We ran PBEsol on monoclinic Co$_{4}$B$_{3}$ (C2/c, no. 15) (under uniaxial strain of -3% in the [010] direction) and found that its net spin moment is 0.16 μ_B/atom. When hexagonal CoAg (P6$_{3}$/mmc, no. 194) is calculated with r²SCAN, the net spin moment is 0.93 μ_B/atom. When monoclinic BiMn$_{5}$Co$_{2}$O$_{12}$ (C2/m, no. 12) is calculated with r²SCAN, the net spin moment is 1.20 μ_B/atom. We ran LDA on Fe2Co3Pt3 (P4mm) (+1% uniaxial strain along [100]) and found that its net spin moment is 1.42 μ_B/atom. When CoCr2O4 (F-43m) (-2.25% biaxial strain in the (111) plane) is calculated with r²SCAN, the net spin moment is 0.86 μ_B/atom. Experimentally, CoCr2O4 (Fd-3m) has a net moment of 0.0114 μB/atom (the net moment of a conical spiral, on a single crystal). We ran PW91 on FeI2 (P-3m1) and found that its net spin moment is 1.33 μ_B/atom. We ran r2SCAN+rVV10 on CoAuZn2 (P4/mmm) and found that its net spin moment is 0.28 μ_B/atom. We ran r²SCAN on hexagonal K$_{3}$Co$_{2}$Nb$_{3}$O$_{12}$ (P$\bar{6}$2m, no. 189) and found that its net spin moment is 0.00 μ_B/atom. When tetragonal K$_{2}$NiF$_{4}$ (I4/mmm, no. 139) is calculated with LDA, the net spin moment is 0.00 μ_B/atom. We ran PBE+U on orthorhombic Zn$_{2}$V$_{2}$CrO$_{8}$ (Cmce, no. 64) and found that its net spin moment is 0.31 μ_B/atom. We ran PBE on Ni2Cu3Co3 (P-6m2) (on the lattice of Ni2Cu3Al3) and found that its net spin moment is 0.82 μ_B/atom. We ran revPBE on trigonal MnFe$_{2}$Ni$_{9}$ (P$\bar{3}$m1, no. 164) and found that its net spin moment is 1.21 μ_B/atom. We ran PBEsol on cubic MnZn$_{3}$ (Pm$\bar{3}$m, no. 221) (remark: not the ground state) and found that its net spin moment is 0.60 μ_B/atom. We ran LDA on rhombohedral ScBiMn$_{2}$O$_{6}$ (R3, no. 146) (under uniaxial strain of +1.2% in the [0001] direction) and found that its net spin moment is 0.80 μ_B/atom. We ran LDA on cubic Mn$_{4}$Ni$_{3}$Pd (Im$\bar{3}$m, no. 229) (+1% isotropic strain within the (111) plane) and found that its net spin moment is 0.00 μ_B/atom. We ran LDA on MnAu2Al (Fm-3m) and found that its net spin moment is 0.91 μ_B/atom. Experiment gives it a saturation moment per atom of 1.05 μB (L21, spontaneous magnetisation at 4.2 or 5 K). When ZnCo2Ge (Fm-3m) (on the lattice of FeCo2Ge) is calculated with r²SCAN, the net spin moment is 0.24 μ_B/atom. When tetragonal Cu$_{2}$Co$_{3}$Ni$_{3}$ (P$\bar{4}$m2, no. 115) is calculated with PBE, the net spin moment is 0.85 μ_B/atom. When hexagonal CsMnI$_{3}$ (P6$_{3}$/mmc, no. 194) (biaxially strained by +3% in the (0001) plane, cell otherwise fixed) is calculated with r²SCAN, the net spin moment is 0.00 μ_B/atom. We ran HSE03 on monoclinic Ca$_{2}$FeSbO$_{6}$ (P2$_{1}$/m, no. 11) (at p = 4.5 GPa) (remark: not the ground state) and found that its net spin moment is 0.50 μ_B/atom. When CrNbO4 (Cmmm) (spins alternating (110) planes) is calculated with HSE06, the net spin moment is 0.00 μ_B/atom. When FePt (Pm-3m) is calculated with revTPSS (remark: not the ground state), the net spin moment is 1.72 μ_B/atom. Experimentally, FePt (P4/mmm) has a saturation moment per atom of 1.7 μB (magnetization). We ran PBE+U on NaTi6Cr2O13 (R-3) and found that its net spin moment is 0.00 μ_B/atom. We ran LDA on tetragonal CoNiIn$_{2}$ (P4/mmm, no. 123) (biaxially strained by +2% in the (100) plane, cell otherwise fixed) and found that its net spin moment is 0.11 μ_B/atom. We ran mBJ on orthorhombic Cu$_{2}$FeGeS$_{4}$ (Fmm2, no. 42) (+1.5% [010]/[001] shear strain) and found that its net spin moment is 0.00 μ_B/atom. When VSn3S4Se4 (P-3m1) (-1% uniaxial strain along [1-100]) is calculated with PBE+D3(BJ), the net spin moment is 0.09 μ_B/atom. We ran PBEsol on rhombohedral Fe$_{2}$O$_{3}$ (R$\bar{3}$c, no. 167) (-4.5% isotropic strain within the (0001) plane) and found that its net spin moment is 0.40 μ_B/atom. In the lab, unstrained Fe2O3 (γ (cubic, spinel type), Fd-3m) shows a saturation moment per atom of 0.478 μB (at saturation). We ran PBE on orthorhombic VFe (Cmmm, no. 65) and found that its net spin moment is 0.00 μ_B/atom. Experimentally, VFe (CuZn type, Pm-3m) has a saturation moment per atom of 0.49 μB (0 K, ordered state). When monoclinic CrI$_{2}$ (P2$_{1}$, no. 4) (under uniaxial strain of -1% in the [100] direction) is calculated with PBE+D3(BJ), the net spin moment is 0.00 μ_B/atom. We ran optB88-vdW on tetragonal Fe$_{3}$Co$_{2}$Pd (P4/mmm, no. 123) (in the Fe$_{3}$Co$_{2}$Ni lattice) and found that its net spin moment is 1.96 μ_B/atom. When monoclinic Na$_{4}$RuIrO$_{6}$ (C2, no. 5) (under uniaxial strain of +1% in the [100] direction) is calculated with HSE06@PBE, the net spin moment is 0.25 μ_B/atom. When hexagonal TiPt$_{6}$Si$_{6}$ (P6/mmm, no. 191) (at p = 10 GPa) is calculated with PBEsol, the net spin moment is 0.00 μ_B/atom.